DFT results

According to mBEEF, SnCGeSi5 in Pmm2 (+2.25% shear strain between [001] and [010]) has an average DOS within approximately ±0.2 eV of the Fermi level of 0.056 states/eV per atom, an elastic strain energy of 2.483 meV atom⁻¹ and a σ_shear of 1.865 GPa.

According to HSE06, SnB2TiSe6 in R-3 has a calculated energy gap of 0.92 eV.

According to LDA, AlMgBa in I4/mmm (+2% uniaxial strain along [110]) has an average DOS within approximately ±0.2 eV of the Fermi level of 0.750 states/eV per atom.

At the HSE06 level, PdP2 (palladium diphosphide) in C2/c (-1.6% uniaxial strain along [001]) shows a calculated energy gap of 1.06 eV. In the lab, unstrained PdP2 (C2/c) shows a band gap of 0.65 eV.

According to PBEsol+D3(BJ), Ca3SrO4 in Pm-3m (+2% biaxial strain in the (001) plane) has a min. optical phonon freq. at Γ (imag. as negative) of 138.3 cm⁻¹, an average high-frequency dielectric constant of 3.867, an isotropically averaged refractive index n(λ → ∞) of 1.966 and a birefringence (ne − no) of 0.007.

At the AM05 level, Sr5S4Se in C2/m shows a mh* (harmonic average over directions) of 0.493 m_e.

According to r2SCAN, CuIr in R-3m has an average DOS within approximately ±0.2 eV of the Fermi level of 1.119 states/eV per atom, a ⟨vF⟩ of 3.888 10⁵ m/s, an intraband plasma frequency ωp (isotropic average) of 7.132 eV, an intraband plasma energy for polarisation parallel to the basal plane of 7.740 eV, a c-axis Drude plasma frequency of 5.725 eV and a (ρλ)_avg over directions of 5.371 10⁻¹⁶ Ω m².

At the MS1 level, W2V2C3 in Imm2 shows an average DOS within approximately ±0.2 eV of the Fermi level of 0.518 states/eV per atom.

At the rSCAN level, SnAl3Sr2 in R-3m shows an average DOS within approximately ±0.2 eV of the Fermi level of 0.410 states/eV per atom.

At the revTPSS level, HfCo2Si2 in I4/mmm shows a calculated energy gap of 0.00 eV.

According to PBEsol, Ni2In3 in Immm has an average DOS within approximately ±0.2 eV of the Fermi level of 0.350 states/eV per atom.

According to rVV10, Ca2PF in Pmmn (+3% biaxial strain in the (001) plane) has a volume of 21.9 A^3/atom.

At the SevenNet-l3i5 (machine-learned potential) level, ZnS (zinc sulfide) in P3m1 (+1.6% biaxial strain in the (0001) plane) shows a volume of 20.7 A^3/atom. In the lab, unstrained ZnS (10-layer polytype, P63mc) shows a volume of 19.76 Å³/atom (diffraction).

At the PBEsol level, Al5N2As3 in Imm2 shows a volume of 16.8 A^3/atom.

At the LDA level, AgLiPdY3 in I4/mmm shows an average DOS within approximately ±0.4 eV of the Fermi level of 0.871 states/eV per atom.

At the MACE-MPA-0 (machine-learned potential) level, Ta3HfC2As2 in P3m1 (remark: without LO-TO splitting) shows a highest phonon wavenumber at q = 0 (without LO–TO splitting) of 536 cm⁻¹.

According to HISS, Nb2Ta3 in C2/m has a min. optical phonon freq. at Γ (imag. as negative) of 69.84 cm⁻¹.

According to PBEsol+D3, AgInSe2 (silver indium selenide) in R3m has an average DOS within approximately ±0.2 eV of the Fermi level of 0.181 states/eV per atom and a ⟨vF⟩ of 2.841 10⁵ m/s.

According to PBEsol, GeSi3 in I-42d has a min. optical phonon freq. at Γ (imag. as negative) of 107.2 cm⁻¹.

At the PBEsol level, ZnAgYCa in F-43m shows a bulk modulus of 56 GPa.

At the rev-vdW-DF2 level, CuLi2Sb in F-43m (on the lattice of Li2PtSb) shows a calculated energy gap of 0.48 eV.

At the MACE-MPA-0 (machine-learned potential) level, Al5CuMoNb in Pmm2 shows a volume of 14.9 A^3/atom.

According to LDA, NbZrPb2O6 in R3m has an average DOS within approximately ±0.2 eV of the Fermi level of 0.391 states/eV per atom.

According to r2SCAN, GaBa2Te4 in P2_1/m has a mass per unit volume of 5.419 g/cc, an average nearest-neighbour interatomic distance of 2.882 Å, a cell length a of 8.175 Å, a b-axis length of 6.792 Å, a lattice parameter c of 9.891 Å and a β angle of the conventional unit cell of 107.5 degrees.

At the HSE06 level, AlMo2 in I4/mmm (remark: doubtful: it includes the strain energy of another functional's geometry) shows a formation energy of -0.17 eV per atom.

According to DSH+SOC, B3As2Sb in Imm2 has a calculated energy gap of 1.35 eV.

At the r2SCAN level, spinel cadmium indate in Fd-3m shows a mass per unit volume of 6.925 g/cc, an average nearest-neighbour interatomic distance of 2.188 Å, a cell length a of 9.201 Å and an In–neighbour distance averaged over the 6 closest atoms of 2.186 Å. Experiment gives CdIn2O4 (Fd-3m) a density of 6.92 g/cm³ (spinel, powder) and a = 9.115 Å (spinel).

At the PET-OMat-S (machine-learned potential) level, AgLa3N3 in P4/mmm shows an elastic stiffness c44 of 45.28 GPa, a polycrystalline Poisson's ratio ν (Hill average) of 0.287, a longitudinal acoustic velocity (polycrystalline average) of 4.896 km s⁻¹, a S-wave velocity of the polycrystalline material of 2.674 km s⁻¹ and an elastic Debye temperature θD of 334.0 K.

According to LDA, Cd3SSeTe in P3m1 has a calculated energy gap of 0.00 eV.

At the LDA level, Al2In4NSbAs4 in Pm (+0.5% uniaxial strain along [100]) shows an elastic strain energy of 0.147 meV atom⁻¹ and a uniaxial tensile stress (negative in compression) of 0.420 GPa.

According to Stillinger-Weber (force field), Cd2Zn4S3Se3 in P3m1 (+0.5% biaxial strain in the (10-10) plane) has a min. optical phonon freq. at Γ (imag. as negative) of 41.16 cm⁻¹.

At the rVV10 level, Sn2ZrS5Se in P3m1 shows a formation energy of -0.84 eV per atom.